At the GAM level, Cr3GaC2 in P63/mmc shows a DOS near E_F (about ±0.4 eV) of 0.773 states/eV per atom, a spin polarization near E_F of 55.20 % and a highest spin moment of any atom of 1.869 μB.
According to r2SCAN, Mg₃Co₂Mn in P4/mmm (same cell size and shape as MnCo₂Tl₃) has a C13 of 22.62 GPa, a C33 of 38.50 GPa, a C44 of 42.49 GPa, a highest spin moment of any atom of 4.544 μB, a ν_VRH of 0.171 and an isotropic aggregate V_P of 4.455 km s⁻¹.
At the HSE06 level, TiK₂Br₄I₂ in C2/m (P = 1.5 GPa) shows a calculated E_g (direct) of 2.271 eV and a median energy of optical transitions of 6.961 eV.
According to TM, Zn₃Cd₂SeSTe₃ in Cm (remark: doubtful: it includes the strain energy of another functional's geometry) has an E − E(Cm order, 67% unlike pairs) of -9.150 meV per atom.
According to r2SCAN, GaLi₅Mn₂ in Pbam has a magnetic moment per atom of 0.00 μ_B/atom.
In experiments on OsO4 (C2) at ambient pressure, the volume is 16.43 Å³/atom (diffraction). According to HSE06+D3, OsO₄ in C2/c (P = 1.5 GPa) has a V/N of 15.4 A^3/atom.
According to SevenNet-l3i5 (machine-learned potential), PdZn in Pmmn has a formation energy of -0.46 eV per atom.
According to vdW-DF-C09, L12 SnPd₃ ((001)-plane biaxial strain: -3%, cell clamped out of plane) has a strain energy per atom of 37.05 meV per atom and a ⟨σ_∥⟩ (tension positive) of -13.52 GPa.
According to r2SCAN, B20 CrGe in P213 (at 9 GPa) has a DOS near E_F (about ±0.2 eV) of 0.682 states/eV per atom, a spin polarization near E_F of 7.96 % and a highest spin moment of any atom of 1.880 μB.
At the vdW-DF-C09 level, In₂Cu₂Rh₄BC in I4/mmm (remark: doubtful: it includes the strain energy of another functional's geometry) shows a formation energy of -0.12 eV per atom.
At the PET-OMat-S (machine-learned potential) level, Zn₃Cd₅S₇Te in Cm shows a formation energy of -0.65 eV per atom.
Measurements on unstrained GaInP2 (alloy, F-43m) find a band gap of 1.9 eV (295 K). According to PBEsol+D3(BJ), GaInP₂ in P3m1 ((0001)-plane biaxial strain: -4.5%, cell clamped out of plane) has a calculated E_g (direct) of 0.969 eV.